First-principles data

With DFT (PBEsol), we obtain for lithium calcium silicate [I-42m, no. 121] (remark: without LO-TO splitting) a top optical phonon of 869 cm⁻¹.

Calculations on MoRuN [P4/nmm, no. 129] (on the lattice of TaRuN) with DFT (PBEsol) yield a resistivity times mean free path, ρλ (along c) of 14.89 10⁻¹⁶ Ω m².

Experimentally, AlN (P63mc) at ambient pressure has a shear modulus of 130 GPa (polycrystal, ultrasonic), a Young's modulus of 320 GPa (295 K, ultrasonic pulse-echo overlap), a C11 of 410 GPa, a C12 of 140 GPa and a C13 of 99 GPa. Calculations on w-aluminum nitride (at 4 GPa) with DFT (PBEsol) yield a shear modulus (Hill average) of 120.5 GPa, a Young's modulus (Hill average) of 305.0 GPa, an elastic constant C11 of 397.1 GPa, an elastic constant C12 of 152.6 GPa and an elastic constant C13 of 122.2 GPa.

With DFT (r2SCAN), we obtain for AuCu3-type ScIn3 [Pm-3m, no. 221] (remark: doubtful) a mean Fermi velocity of 6.041 10⁵ m/s.

With DFT (PBE), we obtain for ε-zirconium dihydride a resistivity times mean free path, ρλ (in the basal plane) of 20.02 10⁻¹⁶ Ω m² and a resistivity times mean free path, ρλ (along c) of 18.23 10⁻¹⁶ Ω m².

Calculations on brucite (MgH2O2) with GLLB-SC yield a mean electron mass of 0.51 electron masses.

Calculations on NbRuPtIr [P4mm, no. 99] with PET-MAD-S 1.6 (machine-learned potential) (remark: without LO-TO splitting) yield a top optical phonon of 223 cm⁻¹.

As measured, unstrained In0.5Ga0.5P (phase not stated) has a band gap of 1.8 eV. Calculations on CuAu-ordered In0.5Ga0.5P [P-4m2, no. 115] (-2% biaxial strain in the (001) plane) with HSE06@PBE yield a computed band gap of 1.83 eV.